ScInSe3 (P3m1), sheet, 1 layer
functional: optB88-vdW
remark: doubtful
VBM depth below vacuum: 4.97 eV

WMo<sub>2</sub>S<sub>6</sub> (Cm), atomically thin sheet, layer count 2
functional: LDA
remark: doubtful
VBM depth below vacuum: 5.61 eV

anatase-type ZrO<sub>2</sub>(110) surface, 5.6 Å thick layer
functional: PBE
VBM depth below vacuum: 6.57 eV

B1 PbTe(001) surface, 19.3 Å thick layer
functional: optB88-vdW
VBM depth below vacuum: 4.94 eV
measured: PbTe (Fm-3m): ionisation energy 5 eV (sum of gap and electron affinity)

rock-salt SnSe (Fm-3m), (001) surface, 6.0 Å film
functional: LAK
VBM depth below vacuum: 4.27 eV
measured: SnSe (orthorhombic (GeS-type, Pnma)): ionisation energy 4.92 eV ((100) face, XPS secondary cut-off)

BiNbO<sub>4</sub>(010) surface (P2/c), 11.5 Å thick layer
functional: HSE06@PBE
VBM depth below vacuum: 7.85 eV

Bi4S3Se3 (C2/m), sheet, 2 layers
functional: PBE0@PBE
VBM depth below vacuum: 6.37 eV

rock salt SnTe(001) surface, 16.0 Å thick layer
functional: HSEsol
VBM depth below vacuum: 4.50 eV

Sc4InN5 (I4/mmm), (110) surface, 6.8 Å film
functional: r2SCAN
VBM depth below vacuum: 3.94 eV

corundum-type Ga<sub>2</sub>O<sub>3</sub>(0001) surface, 13.4 Å thick layer
functional: PBE+D4
VBM depth below vacuum: 6.88 eV

Sn<sub>2</sub>GeSSe<sub>5</sub> (Cm), atomically thin sheet, 1 layer thick
functional: HSE06@PBE
remark: doubtful
VBM depth below vacuum: 6.46 eV

HfZrS<sub>4</sub>, atomically thin sheet
functional: PBEsol
VBM depth below vacuum: 6.34 eV

RuTeSe (Pmn21), (010) surface, 18.5 Å film
functional: PBE
VBM depth below vacuum: 4.57 eV

Hf3ZrS4Se4 (P3m1), sheet, 1 layer
functional: PBE+D3(BJ)
VBM depth below vacuum: 5.72 eV

Bi<sub>4</sub>TeS<sub>5</sub>, atomically thin sheet
functional: PBE
VBM depth below vacuum: 6.30 eV

wurtzite BP(10-10) surface, 8.3 Å thick layer
functional: PBE+D3(BJ)
VBM depth below vacuum: 5.12 eV

NbNO (I41md), (110) surface, 7.0 Å film
functional: HSE06@PBE
VBM depth below vacuum: 7.14 eV

beta-Si<sub>3</sub>N<sub>4</sub>(0001) surface, 7.3 Å thick layer
functional: PBE+D3
VBM depth below vacuum: 5.77 eV

SnSi<sub>5</sub>(11-20) surface (P3m1), H-capped slab of thickness 4.0 Å
functional: HSE06@PBE
VBM depth below vacuum: 5.51 eV

Bi<sub>3</sub>SbSe<sub>3</sub>Te<sub>3</sub>, atomically thin sheet
functional: PBE
remark: doubtful
VBM depth below vacuum: 5.66 eV

Mo3SeS2Te3, sheet
functional: PBE
remark: doubtful
VBM depth below vacuum: 5.41 eV

rock salt ScN(001) surface, 20.3 Å thick layer
functional: LAK
VBM depth below vacuum: 3.87 eV

WS<sub>2</sub> (P6<sub>3</sub>/mmc), atomically thin sheet, 1 layer thick
functional: PBE+D3(BJ)
VBM depth below vacuum: 5.65 eV
measured: WS2 (R3m): ionisation energy 5.74 eV (film, 1 layer)

rock-salt InN (Fm-3m), (001) surface, 18.6 Å film
functional: r2SCAN
VBM depth below vacuum: 4.33 eV